Relaxed structures from a DFT study of Li on Zr's site in HfZrO4 (Cmmm)

They can include metastable forms and reference structures, such as a clean host or a free molecule. Learned potentials proposed many of the starting structures, and made any amorphous part.

A periodic cell (Hf12LiO48Zr11, charge +3), relaxed in HSE06 with forces of up to 0.21 eV/Å left:
72
Lattice="6.855 -6.8707 0 -6.855 -6.8707 0 0 0 -9.7154" pbc="T T T"
O 1.348 -10.331 -9.709
O 4.652 -6.915 -9.706
Hf 3.394 -3.419 -9.712
O 0.031 -12.433 -8.153
O 0.063 -1.304 -8.153
Zr -0.032 -10.278 -8.125
O -3.469 -9.073 -8.128
O 3.385 -9.059 -8.115
O -0.144 -8.187 -8.128
Li -2.273 -7.707 -8.129
Zr 3.189 -6.858 -8.119
O 0.054 -5.546 -8.125
O 3.37 -4.831 -8.122
Zr 0.015 -3.455 -8.124
O -4.504 -6.048 -7.891
O -3.648 -5.145 -7.919
O -4.725 -6.55 -6.736
O 4.683 -6.928 -6.557
O 1.362 -10.354 -6.533
O -1.346 -10.347 -6.508
Hf 6.626 -6.93 -6.505
Hf -0.021 -6.837 -6.484
O 1.3 -3.457 -6.487
O -1.377 -3.427 -6.525
Hf 3.391 -3.407 -6.537
O -2.055 -6.863 -6.448
O 2.074 -6.932 -6.437
Hf 3.427 -10.098 -6.344
O 0.024 -12.458 -4.939
Zr -0.032 -10.326 -4.881
O -3.476 -8.917 -4.925
O 0.006 -8.228 -4.891
Zr -3.257 -6.845 -4.885
O -0.001 -5.546 -4.857
O -3.42 -4.741 -4.908
O 3.428 -4.736 -4.855
Zr -0.02 -3.464 -4.873
O 0.042 -1.318 -4.923
O 3.425 -8.937 -4.784
Zr 3.478 -6.769 -4.844
O 1.316 -10.352 -3.27
O -1.35 -10.308 -3.261
Hf -3.462 -10.24 -3.269
Hf -6.733 -6.874 -3.259
O -2.025 -6.863 -3.286
Hf 0.109 -6.917 -3.273
O 2.133 -6.859 -3.283
O -4.681 -6.837 -3.28
O -1.365 -3.44 -3.251
O 1.308 -3.406 -3.266
O 4.803 -6.842 -3.243
Hf -3.459 -3.514 -3.243
O 3.414 -8.956 -1.687
O 0.006 -8.219 -1.655
Zr -3.214 -6.874 -1.707
Zr 3.408 -6.777 -1.687
O -0.006 -5.548 -1.686
O 3.407 -4.742 -1.681
O 0.075 -12.453 -1.585
Zr -0.012 -10.317 -1.64
O -3.49 -8.921 -1.612
O -3.49 -4.785 -1.572
Zr -0.012 -3.455 -1.649
O 0.056 -1.314 -1.598
Hf 3.413 -10.135 -0.146
O -2.095 -6.864 -0.091
O 2.049 -6.923 -0.077
Hf -0.063 -6.833 -0.059
O -1.347 -10.347 -0.034
Hf 6.563 -6.9 -0.033
O -1.383 -3.457 0
O 1.304 -3.466 -0.039

A periodic cell (Hf12LiO48Zr11, charge +3), relaxed in HSE06 with forces of up to 0.42 eV/Å left:
72
Lattice="6.855 -6.8707 0 -6.855 -6.8707 0 0 0 -9.7154" pbc="T T T"
O 1.335 -10.342 -9.682
O 4.663 -6.93 -9.714
O -1.37 -3.443 -9.713
Hf 3.394 -3.421 -9.712
O -0.1 -12.384 -8.158
O 0.119 -1.275 -8.154
Zr -0.025 -10.137 -8.114
O -3.45 -9.078 -8.125
O 3.387 -9.055 -8.112
O -0.168 -8.135 -8.128
Li -2.322 -7.658 -8.133
Zr 3.21 -6.87 -8.112
O 0.056 -5.526 -8.121
O 3.374 -4.834 -8.124
Zr 0.023 -3.457 -8.12
O -4.452 -6.024 -7.948
O -3.627 -5.016 -7.949
O -4.793 -6.452 -6.719
O 4.732 -6.914 -6.562
O -1.344 -10.349 -6.513
O 1.329 -10.321 -6.527
Hf -0.022 -6.804 -6.464
O 1.297 -3.455 -6.48
O -1.368 -3.409 -6.523
Hf 3.389 -3.419 -6.537
Hf 3.415 -10.143 -6.357
Hf 6.689 -6.988 -6.447
O -2.028 -6.866 -6.423
O 2.089 -6.931 -6.442
Zr -3.299 -6.854 -4.957
O 0.001 -12.463 -4.925
Zr -0.03 -10.327 -4.881
O -3.481 -8.935 -4.921
O 0.026 -8.235 -4.9
O 3.435 -4.754 -4.855
O -3.422 -4.742 -4.889
Zr -0.026 -3.482 -4.863
O 0.053 -1.334 -4.886
O 3.426 -8.947 -4.8
Zr 3.494 -6.791 -4.846
O 0.025 -5.549 -4.839
O 1.31 -10.366 -3.26
Hf -3.459 -10.257 -3.269
Hf 0.09 -6.959 -3.28
O -2.034 -6.88 -3.334
O 2.126 -6.88 -3.292
Hf -6.732 -6.841 -3.254
O -4.696 -6.842 -3.281
O 1.311 -3.423 -3.265
O -1.346 -10.316 -3.245
O 4.8 -6.852 -3.228
Hf -3.457 -3.502 -3.242
O -1.364 -3.448 -3.248
O 3.401 -8.974 -1.653
Zr -3.2 -6.881 -1.749
Zr 3.376 -6.796 -1.687
O 0 -5.559 -1.706
O 3.408 -4.757 -1.673
Zr -0.009 -3.485 -1.659
Zr -0.011 -10.327 -1.629
O -3.489 -8.93 -1.618
O 0.014 -8.229 -1.637
O -3.488 -4.795 -1.585
O 0.036 -1.345 -1.636
O 0.092 -12.479 -1.545
Hf 3.412 -10.188 -0.119
Hf 6.563 -7.004 -0.086
O -2.086 -6.86 -0.123
O 2.047 -6.917 -0.059
Hf -0.07 -6.797 -0.066
O -1.342 -10.345 -0.015
O 1.302 -3.462 -0.043

A periodic cell (Hf12LiO48Zr11, charge +2, net moment 1 μB), relaxed in DD-RSH-CAM with forces of up to 0.22 eV/Å left:
72
Lattice="6.855 -6.8707 0 -6.855 -6.8707 0 0 0 -9.7154" pbc="T T T"
O 1.338 -10.327 -9.711
Hf 3.402 -3.429 -9.714
O -0.044 -12.429 -8.165
O 0.044 -1.3 -8.15
Zr -0.035 -10.293 -8.121
O -3.427 -9.101 -8.126
O 3.398 -9.078 -8.116
O -0.121 -8.191 -8.131
Li -2.359 -7.646 -8.133
Zr 3.229 -6.872 -8.109
O 0.029 -5.547 -8.122
O 3.377 -4.841 -8.126
Zr 0.003 -3.449 -8.121
O -4.289 -6.163 -7.876
O -3.695 -5.049 -7.92
O -4.749 -6.489 -6.662
O -1.343 -10.348 -6.496
O 1.325 -10.306 -6.51
Hf -0.014 -6.853 -6.482
O 2.099 -6.938 -6.45
O 4.712 -6.916 -6.543
Hf 6.694 -6.862 -6.522
O 1.299 -3.453 -6.498
O -1.376 -3.431 -6.519
Hf 3.398 -3.43 -6.535
Hf 3.401 -10.147 -6.355
O -2.024 -6.909 -6.41
Zr -3.303 -6.872 -4.953
O -0.007 -12.441 -4.897
Zr -0.026 -10.31 -4.881
O -3.478 -8.951 -4.917
O 0.035 -8.218 -4.872
O 0.027 -5.536 -4.87
O 3.428 -4.757 -4.855
O -3.408 -4.748 -4.888
Zr -0.016 -3.443 -4.883
O 0.058 -1.305 -4.928
O 3.423 -8.958 -4.802
Zr 3.497 -6.797 -4.849
O 1.318 -10.361 -3.262
Hf -3.455 -10.265 -3.271
O -1.347 -10.295 -3.25
Hf -6.738 -6.876 -3.257
O -4.689 -6.853 -3.275
O -2.037 -6.867 -3.326
Hf 0.099 -6.895 -3.284
O 2.133 -6.863 -3.289
Hf -3.451 -3.514 -3.251
O -1.349 -3.434 -3.25
O 1.306 -3.407 -3.266
O 4.79 -6.869 -3.235
O 3.407 -8.976 -1.67
O 0.022 -8.209 -1.667
Zr -3.197 -6.89 -1.75
Zr 3.387 -6.796 -1.689
O 0.006 -5.546 -1.678
O 3.406 -4.758 -1.675
O 0.061 -12.45 -1.587
Zr -0.008 -10.308 -1.64
O -3.485 -8.942 -1.622
O -3.471 -4.795 -1.591
Zr 0.001 -3.448 -1.646
O 0.057 -1.315 -1.59
Hf 3.407 -10.172 -0.139
O -2.081 -6.895 -0.133
O 2.062 -6.923 -0.057
O -1.341 -10.336 -0.042
O 4.646 -6.93 -0.011
Hf 6.559 -6.883 -0.024
Hf -0.057 -6.846 -0.05
O -1.375 -3.457 -0.008
O 1.304 -3.459 -0.027

A periodic cell (Hf12LiO48Zr11, charge +1), relaxed in DD-RSH-CAM with forces of up to 0.14 eV/Å left:
72
Lattice="6.855 -6.8707 0 -6.855 -6.8707 0 0 0 -9.7154" pbc="T T T"
O -0.085 -12.404 -8.167
Zr -0.03 -10.279 -8.115
O -3.422 -9.111 -8.128
O 3.411 -9.061 -8.112
O -0.065 -8.185 -8.13
Li -2.642 -7.435 -8.132
Zr 3.258 -6.893 -8.104
O 0.011 -5.546 -8.121
O 3.385 -4.844 -8.126
Zr -0.009 -3.445 -8.116
O 0.042 -1.295 -8.148
O -3.674 -4.863 -7.978
O -4.209 -6.154 -7.93
O -4.749 -6.428 -6.676
O -1.345 -10.338 -6.49
O 1.297 -10.269 -6.483
Hf -0.015 -6.859 -6.485
O 2.11 -6.921 -6.453
O 4.741 -6.896 -6.537
Hf 6.753 -6.829 -6.531
O 1.299 -3.453 -6.5
O -1.361 -3.423 -6.506
Hf 3.406 -3.438 -6.536
Hf 3.393 -10.238 -6.401
O -2.011 -6.928 -6.387
Zr -3.362 -6.869 -5
O -0.008 -12.428 -4.88
Zr -0.031 -10.296 -4.872
O -3.49 -8.965 -4.917
O 0.041 -8.208 -4.864
Zr 3.513 -6.837 -4.862
O 0.036 -5.526 -4.871
O -3.409 -4.759 -4.858
O 3.428 -4.778 -4.852
Zr -0.02 -3.432 -4.882
O 0.07 -1.296 -4.933
O 3.415 -8.981 -4.825
O -2.045 -6.876 -3.355
O 1.317 -10.343 -3.255
Hf -6.752 -6.878 -3.257
O -4.707 -6.872 -3.277
Hf 0.082 -6.877 -3.286
O 2.13 -6.886 -3.288
O 1.304 -3.413 -3.259
Hf 3.398 -3.423 -3.271
O -1.358 -10.292 -3.247
O 4.783 -6.902 -3.226
Hf -3.449 -3.477 -3.235
O -1.348 -3.416 -3.246
Zr -3.194 -6.904 -1.785
O 0.017 -8.202 -1.673
Zr 3.37 -6.847 -1.672
O 0.004 -5.539 -1.675
O 3.401 -4.784 -1.675
O 0.053 -12.444 -1.593
Zr -0.018 -10.297 -1.64
O -3.486 -8.958 -1.627
O 3.393 -9.016 -1.61
O -3.478 -4.824 -1.603
Zr -0.01 -3.443 -1.637
O 0.058 -1.31 -1.583
O -2.077 -6.907 -0.16
Hf 3.391 -10.292 -0.058
O -1.344 -10.326 -0.041
O 1.311 -10.309 -0.013
Hf -0.067 -6.854 -0.045
O 2.063 -6.908 -0.043
O 4.663 -6.918 -0.016
Hf 6.577 -6.868 -0.014
O -1.369 -3.463 -0.005
O 1.303 -3.455 -0.023
Hf 3.409 -3.44 0

A periodic cell (Hf12LiO48Zr11, net moment 1 μB), relaxed in DD-RSH-CAM with forces of up to 0.16 eV/Å left:
72
Lattice="6.855 -6.8707 0 -6.855 -6.8707 0 0 0 -9.7154" pbc="T T T"
O -1.364 -10.254 -9.693
O 1.32 -10.289 -9.704
Hf -0.036 -6.864 -9.708
Hf 6.684 -6.893 -9.671
O 2.113 -6.829 -9.713
O 4.718 -6.837 -9.699
Hf -3.425 -3.458 -9.676
O -4.681 -7.37 -9.617
O -4.234 -8.325 -8.879
O 0.014 -12.413 -8.117
Zr 0.012 -10.296 -8.087
O 3.411 -8.928 -8.076
O 0.036 -8.199 -8.089
Zr 3.347 -6.889 -8.055
O 0.019 -5.535 -8.084
O -3.421 -4.667 -8.104
O 3.418 -4.605 -8.107
Zr -0.008 -3.447 -8.09
O -0.067 -1.334 -8.079
Li -3.017 -6.475 -7.998
O -1.373 -10.281 -6.49
O 1.312 -10.316 -6.463
Hf -6.793 -6.862 -6.459
Hf -0.041 -6.871 -6.461
O 4.744 -6.802 -6.49
Hf -3.433 -3.502 -6.495
O -1.318 -3.441 -6.468
O 1.363 -3.402 -6.482
O -4.828 -6.869 -6.356
O -2.023 -6.885 -6.39
O 2.128 -6.819 -6.437
Hf 3.421 -3.65 -6.301
Zr -3.443 -6.887 -4.997
O -3.417 -9.041 -4.889
O -3.425 -4.77 -4.85
O -0.04 -12.401 -4.821
Zr -0.003 -10.303 -4.844
O 3.443 -9.009 -4.835
O 0.055 -8.211 -4.845
Zr 3.527 -6.981 -4.842
O 0.055 -5.524 -4.843
O 3.439 -4.822 -4.78
Zr -0.015 -3.424 -4.848
O -0.048 -1.326 -4.826
O -2.034 -6.895 -3.258
Hf 0.056 -6.864 -3.252
O -1.329 -10.305 -3.218
O 1.323 -10.331 -3.229
Hf -3.428 -10.247 -3.231
Hf -6.77 -6.865 -3.207
O -4.721 -6.896 -3.217
O 2.136 -6.894 -3.249
O 4.784 -6.881 -3.191
Hf -3.434 -3.487 -3.233
O -1.335 -3.464 -3.229
O 1.335 -3.399 -3.234
O -3.39 -8.989 -1.655
Zr -3.221 -6.866 -1.683
Zr 0.016 -10.287 -1.607
O 3.428 -8.992 -1.63
O 0.061 -8.205 -1.625
Zr 3.391 -6.947 -1.637
O 0.052 -5.535 -1.639
O -3.469 -4.787 -1.586
O 3.424 -4.766 -1.641
Zr -0.008 -3.447 -1.617
O 0.004 -1.326 -1.577
O 0.072 -12.427 -1.54
O -2.02 -6.842 -0.115
Hf 3.416 -3.522 -0.133
O 1.332 -3.478 -0.009
O -1.324 -3.424 -0.001

A periodic cell (Hf12LiO48Zr11, charge -1), relaxed in DD-RSH-CAM with forces of up to 0.18 eV/Å left:
72
Lattice="6.855 -6.8707 0 -6.855 -6.8707 0 0 0 -9.7154" pbc="T T T"
O 1.31 -10.284 -9.702
O -1.366 -10.242 -9.696
Hf -0.003 -6.873 -9.714
O 4.785 -6.871 -9.699
O 2.15 -6.834 -9.706
Hf -3.433 -3.448 -9.671
O -1.335 -3.43 -9.714
Hf -0.041 -0.08 -9.676
O -4.663 -7.349 -9.632
O -3.975 -8.376 -8.88
O 0.029 -12.427 -8.121
Zr -0.008 -10.312 -8.094
O 3.424 -8.922 -8.072
O 0.028 -8.206 -8.092
Zr 3.408 -6.869 -8.067
O 0.033 -5.545 -8.082
O -3.446 -4.67 -8.106
O 3.423 -4.575 -8.108
Zr -0.004 -3.462 -8.099
O -0.046 -1.356 -8.06
Li -3.331 -6.645 -8.008
O -1.374 -10.274 -6.487
O 1.305 -10.318 -6.466
Hf -6.784 -6.866 -6.458
Hf -0.051 -6.878 -6.469
O 2.139 -6.83 -6.459
O 4.753 -6.81 -6.477
Hf -3.438 -3.511 -6.504
O -1.327 -3.459 -6.475
O 1.348 -3.409 -6.474
O -2.024 -6.887 -6.365
O -4.82 -6.863 -6.336
Hf 3.408 -3.599 -6.313
Zr -3.428 -6.884 -4.955
O -3.42 -9.032 -4.865
Zr -0.026 -3.432 -4.854
O -0.032 -12.398 -4.834
Zr -0.005 -10.306 -4.846
O 3.434 -9.001 -4.838
O 0.056 -8.216 -4.843
Zr 3.488 -6.976 -4.847
O 0.052 -5.532 -4.845
O -3.43 -4.759 -4.848
O 3.428 -4.81 -4.815
O -0.045 -1.332 -4.829
Hf -3.436 -10.289 -3.205
O -1.332 -10.332 -3.221
O 1.314 -10.326 -3.23
Hf -6.774 -6.862 -3.215
O -4.742 -6.872 -3.224
O -2.045 -6.873 -3.223
Hf 0.032 -6.871 -3.242
O 2.139 -6.877 -3.237
O 4.782 -6.845 -3.209
Hf -3.447 -3.469 -3.225
O -1.348 -3.475 -3.24
O 1.323 -3.418 -3.245
O -3.388 -8.968 -1.712
Zr -0.006 -10.3 -1.6
O 3.431 -8.969 -1.632
O 0.076 -8.22 -1.63
Zr -3.285 -6.861 -1.609
Zr 3.433 -6.893 -1.622
O 0.083 -5.539 -1.649
O -3.488 -4.76 -1.587
O 3.404 -4.728 -1.6
Zr -0.021 -3.464 -1.627
O -0.027 -1.346 -1.62
O 0.09 -12.439 -1.535
O -1.956 -6.779 -0.18
Hf -3.484 -10.241 -0.07
O 1.288 -3.499 -0.029

A periodic cell (Hf12LiO48Zr11, charge -3), relaxed in DD-RSH-CAM:
72
Lattice="6.855 -6.8707 0 -6.855 -6.8707 0 0 0 -9.7154" pbc="T T T"
Hf -3.426 -10.252 -9.684
Hf -3.426 -3.489 -9.684
O -0.011 -12.406 -8.1
Zr 0.002 -10.307 -8.1
O -3.429 -9.059 -8.099
O 3.43 -8.963 -8.1
O 0.016 -8.209 -8.1
Li -3.463 -6.91 -8.075
Zr 3.43 -6.871 -8.1
O 0.014 -5.535 -8.1
O 3.431 -4.776 -8.1
O -3.428 -4.677 -8.099
Zr 0.001 -3.436 -8.1
O -0.013 -1.338 -8.1
Hf -3.426 -10.254 -6.514
O -1.318 -10.299 -6.477
O 1.32 -10.313 -6.477
Hf -6.797 -6.872 -6.479
Hf -0.054 -6.872 -6.48
O 2.107 -6.871 -6.479
O 4.753 -6.871 -6.478
Hf -3.426 -3.489 -6.515
O -1.317 -3.443 -6.477
O 1.321 -3.429 -6.477
O -4.833 -6.876 -6.347
O -2.014 -6.877 -6.335
O -0.038 -12.4 -4.85
Zr 0.002 -10.306 -4.86
O -3.427 -9.003 -4.851
O 3.429 -8.973 -4.851
Zr -3.426 -6.871 -4.937
Zr 3.429 -6.872 -4.869
O 3.43 -4.769 -4.853
O -3.426 -4.741 -4.852
Zr 0.002 -3.436 -4.861
O 0.046 -8.215 -4.848
O 0.044 -5.529 -4.849
O -0.04 -1.344 -4.849
O -1.325 -10.291 -3.242
O 1.328 -10.324 -3.242
Hf 3.429 -10.287 -3.242
Hf -6.823 -6.871 -3.242
O -4.784 -6.872 -3.243
O -2.067 -6.872 -3.243
Hf -0.028 -6.871 -3.242
O 2.101 -6.87 -3.243
O 4.759 -6.87 -3.243
O -1.325 -3.452 -3.242
Hf 3.429 -3.456 -3.241
O 1.328 -3.421 -3.243
O -0.039 -12.399 -1.635
Zr 0.003 -10.306 -1.624
O -3.427 -9.003 -1.633
O 3.429 -8.973 -1.633
O 0.049 -8.215 -1.637
Zr 3.429 -6.871 -1.616
O 0.047 -5.528 -1.636
O 3.429 -4.769 -1.63
O -3.426 -4.741 -1.632
Zr 0.002 -3.436 -1.624
O -0.041 -1.344 -1.637
Zr -3.426 -6.871 -1.543
O -2.009 -6.877 -0.155
O -4.837 -6.876 -0.142
O -1.318 -10.298 -0.007
O 1.321 -10.314 -0.007
Hf -6.799 -6.872 -0.006
Hf -0.051 -6.872 -0.005
O 2.108 -6.871 -0.006
O 4.753 -6.871 -0.007
O -1.317 -3.444 -0.008
O 1.321 -3.429 -0.007

A periodic cell (Hf12LiO48Zr11, charge -2, net moment 1 μB), relaxed in DD-RSH-CAM with forces of up to 0.28 eV/Å left:
72
Lattice="6.855 -6.8707 0 -6.855 -6.8707 0 0 0 -9.7154" pbc="T T T"
O -1.35 -10.277 -9.699
Hf -3.426 -3.504 -9.681
O 1.352 -3.407 -9.699
O -0.018 -12.396 -8.1
Zr 0.02 -10.302 -8.099
O 3.43 -8.969 -8.099
O -3.43 -8.945 -8.099
O 0.018 -8.203 -8.1
Zr 3.43 -6.905 -8.099
Li -3.464 -6.711 -8.081
O 0.02 -5.526 -8.1
O 3.43 -4.758 -8.1
O -3.429 -4.686 -8.099
Zr -0.018 -3.432 -8.099
O -0.015 -1.332 -8.1
O -1.35 -10.277 -6.5
O 1.317 -10.312 -6.471
Hf -6.796 -6.865 -6.479
Hf -0.056 -6.865 -6.479
O 2.113 -6.863 -6.476
O 4.747 -6.863 -6.475
Hf -3.426 -3.503 -6.516
O -1.314 -3.442 -6.471
O 1.353 -3.407 -6.5
O -4.832 -6.863 -6.356
Hf 3.429 -3.537 -6.416
O -2.017 -6.866 -6.346
O -0.049 -12.387 -4.852
Zr 0.002 -10.294 -4.857
O -3.427 -9.03 -4.87
O 3.429 -8.998 -4.852
Zr -3.426 -6.885 -4.949
Zr 3.429 -6.937 -4.861
O 0.053 -5.516 -4.851
O -3.426 -4.754 -4.856
Zr 0.002 -3.424 -4.857
O -0.039 -1.337 -4.851
O 0.044 -8.209 -4.849
O 3.429 -4.783 -4.837
Hf -3.426 -10.28 -3.242
O -1.334 -10.284 -3.242
O 1.322 -10.323 -3.242
Hf -6.818 -6.862 -3.242
O -4.779 -6.885 -3.243
O -2.074 -6.885 -3.243
Hf -0.035 -6.862 -3.242
O 2.103 -6.888 -3.242
O 4.756 -6.889 -3.242
Hf -3.426 -3.458 -3.242
O -1.319 -3.451 -3.242
O 1.337 -3.413 -3.242
O -0.049 -12.388 -1.633
Zr 0.001 -10.294 -1.627
O -3.427 -9.03 -1.614
O 3.429 -8.999 -1.631
O 0.046 -8.209 -1.635
Zr 3.429 -6.937 -1.623
O 0.055 -5.516 -1.634
O -3.427 -4.753 -1.628
O 3.429 -4.784 -1.647
Zr 0.002 -3.424 -1.627
O -0.04 -1.337 -1.634
Zr -3.426 -6.885 -1.533
O -4.835 -6.865 -0.132
O -2.013 -6.867 -0.144
Hf 3.429 -3.537 -0.067
O 1.317 -10.312 -0.012
Hf -6.797 -6.865 -0.004
Hf -0.054 -6.865 -0.005
O 2.113 -6.863 -0.008
O 4.746 -6.863 -0.009
O -1.314 -3.442 -0.013

A periodic cell (Hf12LiO48Zr11, charge +3), relaxed in DD-RSH-CAM with forces of up to 0.30 eV/Å left:
72
Lattice="6.855 -6.8707 0 -6.855 -6.8707 0 0 0 -9.7154" pbc="T T T"
O 1.351 -10.333 -9.708
O 4.633 -6.92 -9.711
O 0.007 -12.447 -8.148
Zr -0.031 -10.295 -8.126
O -3.445 -9.083 -8.129
O 3.38 -9.063 -8.113
O -0.151 -8.19 -8.125
Li -2.227 -7.746 -8.131
Zr 3.182 -6.845 -8.119
O 0.041 -5.548 -8.124
O 3.368 -4.825 -8.122
Zr 0.011 -3.454 -8.124
O 0.033 -1.3 -8.149
O -4.465 -6.083 -7.869
O -3.639 -5.206 -7.912
O -4.703 -6.573 -6.761
O 1.365 -10.358 -6.536
O -1.334 -10.342 -6.503
O 4.657 -6.931 -6.544
Hf 6.593 -6.916 -6.509
Hf -0.028 -6.841 -6.481
O 1.297 -3.451 -6.492
O -1.376 -3.421 -6.523
Hf 3.396 -3.405 -6.534
O -2.059 -6.88 -6.441
O 2.07 -6.928 -6.444
Hf 3.429 -10.081 -6.332
O 0.025 -12.459 -4.944
Zr -0.024 -10.323 -4.882
O -3.473 -8.918 -4.918
O 0.016 -8.222 -4.883
Zr -3.234 -6.85 -4.873
O 0 -5.545 -4.86
O -3.422 -4.741 -4.917
O 3.419 -4.732 -4.857
Zr -0.016 -3.456 -4.876
O 0.035 -1.31 -4.927
O 3.417 -8.93 -4.783
Zr 3.456 -6.76 -4.836
O 1.318 -10.362 -3.269
O -1.34 -10.303 -3.264
Hf -3.454 -10.243 -3.268
Hf -6.733 -6.87 -3.261
O -2.027 -6.86 -3.278
Hf 0.107 -6.912 -3.271
O -4.675 -6.834 -3.277
O 2.127 -6.846 -3.276
O 4.788 -6.834 -3.25
Hf -3.455 -3.518 -3.253
O -1.358 -3.444 -3.255
O 1.307 -3.401 -3.268
O 3.41 -8.949 -1.703
O 0.012 -8.216 -1.659
Zr -3.205 -6.87 -1.703
Zr 3.407 -6.768 -1.693
O -0.004 -5.546 -1.68
O 3.407 -4.737 -1.678
Zr -0.01 -3.449 -1.65
O 0.06 -12.453 -1.585
Zr -0.01 -10.316 -1.642
O -3.483 -8.92 -1.617
O -3.474 -4.771 -1.573
O 0.046 -1.309 -1.599
Hf 3.412 -10.11 -0.16
O -2.096 -6.879 -0.095
O 2.052 -6.922 -0.073
Hf -0.06 -6.837 -0.058
O -1.339 -10.346 -0.036
Hf 6.546 -6.891 -0.032
O 1.299 -3.457 -0.035
O -1.383 -3.444 -0.004
Hf 3.396 -3.416 0

A periodic cell (Hf12LiO48Zr11, charge +3), relaxed in DD-RSH-CAM with forces of up to 0.28 eV/Å left:
72
Lattice="6.855 -6.8707 0 -6.855 -6.8707 0 0 0 -9.7154" pbc="T T T"
O 1.35 -10.344 -9.698
O 4.628 -6.94 -9.713
Hf 3.39 -3.418 -9.711
O -0.063 -12.454 -8.135
Zr -0.035 -10.313 -8.121
O -3.461 -9.08 -8.124
O 3.375 -9.051 -8.109
O -0.16 -8.199 -8.122
Li -2.211 -7.794 -8.134
Zr 3.173 -6.843 -8.117
O 0.043 -5.556 -8.117
O 3.371 -4.824 -8.114
Zr 0.011 -3.459 -8.119
O 0.052 -1.309 -8.145
O -4.355 -6.02 -8.002
O -3.502 -5.109 -7.987
O -4.643 -6.483 -6.87
O 1.365 -10.361 -6.537
O -1.339 -10.334 -6.492
O 4.644 -6.953 -6.534
Hf -0.04 -6.856 -6.476
Hf 6.571 -6.924 -6.52
O 1.296 -3.456 -6.486
O -1.379 -3.41 -6.52
Hf 3.393 -3.405 -6.527
O -2.074 -6.896 -6.449
O 2.061 -6.93 -6.442
Hf 3.426 -10.064 -6.329
O 0.044 -12.469 -4.96
Zr -0.021 -10.328 -4.884
O -3.479 -8.91 -4.911
O 0.007 -8.229 -4.873
Zr -3.215 -6.848 -4.858
O -0.022 -5.553 -4.859
O -3.423 -4.74 -4.919
O 3.41 -4.729 -4.854
Zr -0.018 -3.455 -4.871
O 0.027 -1.318 -4.917
O 3.406 -8.929 -4.767
Zr 3.444 -6.761 -4.832
O 1.311 -10.375 -3.261
O -1.343 -10.317 -3.262
Hf -3.457 -10.244 -3.262
Hf -6.731 -6.875 -3.263
O -2.027 -6.857 -3.262
Hf 0.107 -6.912 -3.267
O -4.675 -6.825 -3.274
O 2.124 -6.843 -3.268
O 4.788 -6.822 -3.253
O 1.303 -3.409 -3.264
Hf -3.459 -3.525 -3.249
O -1.362 -3.457 -3.25
O 3.408 -8.946 -1.709
O 0.005 -8.221 -1.655
Zr -3.215 -6.871 -1.692
Zr 3.413 -6.768 -1.689
O -0.008 -5.554 -1.671
O 3.407 -4.737 -1.673
O 0.054 -12.462 -1.573
Zr -0.017 -10.32 -1.638
O -3.49 -8.92 -1.61
O -3.475 -4.768 -1.561
Zr -0.013 -3.451 -1.647
O 0.042 -1.313 -1.601
Hf 3.412 -10.094 -0.153
O -2.101 -6.887 -0.084
O 2.048 -6.926 -0.072
Hf -0.062 -6.845 -0.05
O -1.344 -10.344 -0.031
Hf 6.54 -6.897 -0.02
O 1.296 -3.468 -0.03
O -1.383 -3.437 0

A periodic cell (Hf12LiO48Zr11, charge +3), relaxed in HSE06 with forces of up to 0.36 eV/Å left:
72
Lattice="6.855 -6.8707 0 -6.855 -6.8707 0 0 0 -9.7154" pbc="T T T"
O 1.34 -10.33 -9.701
O -0.081 -12.422 -8.157
Li -2.231 -7.773 -8.187
O 0.057 -1.295 -8.158
Zr -0.04 -10.299 -8.122
O -3.456 -9.092 -8.132
O 3.407 -9.055 -8.117
O -0.159 -8.18 -8.117
Zr 3.3 -6.879 -8.126
O -0.001 -5.542 -8.098
O 3.391 -4.843 -8.125
Zr -0.005 -3.426 -8.124
O -4.354 -6.047 -7.928
O -3.511 -5.05 -7.897
O -4.719 -6.493 -6.735
O -1.357 -10.34 -6.499
O 1.333 -10.314 -6.517
O 2.126 -6.947 -6.46
O 4.724 -6.929 -6.529
Hf 6.695 -6.866 -6.527
Hf 0.122 -6.839 -6.491
O 1.3 -3.466 -6.496
O -1.381 -3.412 -6.517
Hf 3.388 -3.43 -6.545
Hf 3.404 -10.138 -6.367
O -2.045 -6.957 -6.434
O 0.008 -12.438 -4.902
Zr -0.038 -10.313 -4.886
O -3.458 -8.902 -4.944
O -0.037 -8.2 -4.915
O 0.005 -5.539 -4.89
O -3.41 -4.763 -4.894
O 3.422 -4.754 -4.854
Zr -0.023 -3.433 -4.883
O 0.091 -1.298 -4.929
O 3.419 -8.953 -4.798
Zr -3.481 -6.847 -4.808
Zr 3.504 -6.793 -4.839
Hf -3.453 -10.266 -3.269
O -1.354 -10.29 -3.25
O 1.32 -10.333 -3.276
O -2.09 -6.861 -3.314
Hf 0.052 -6.895 -3.291
O 2.099 -6.879 -3.307
O -1.358 -3.423 -3.253
O 1.313 -3.4 -3.275
Hf -6.815 -6.875 -3.246
O 4.782 -6.875 -3.222
O -4.723 -6.847 -3.241
Hf -3.451 -3.495 -3.24
O 3.395 -8.977 -1.656
O 0.007 -8.198 -1.663
Zr -3.194 -6.887 -1.676
Zr 3.332 -6.807 -1.681
O -0.007 -5.545 -1.692
O 3.397 -4.763 -1.692
O 0.058 -12.44 -1.594
Zr -0.005 -10.298 -1.639
O -3.503 -8.932 -1.617
O -3.496 -4.805 -1.584
Zr -0.002 -3.438 -1.648
O 0.058 -1.31 -1.589
Hf 3.409 -10.194 -0.119
O -2.072 -6.88 -0.094
Hf -0.046 -6.821 -0.051
O -1.353 -10.322 -0.047
O 2.055 -6.915 -0.035
O 4.654 -6.927 -0.038
Hf 6.572 -6.869 -0.027
O -1.379 -3.458 -0.011
O 1.301 -3.489 -0.029
Hf 3.391 -3.432 -0.002
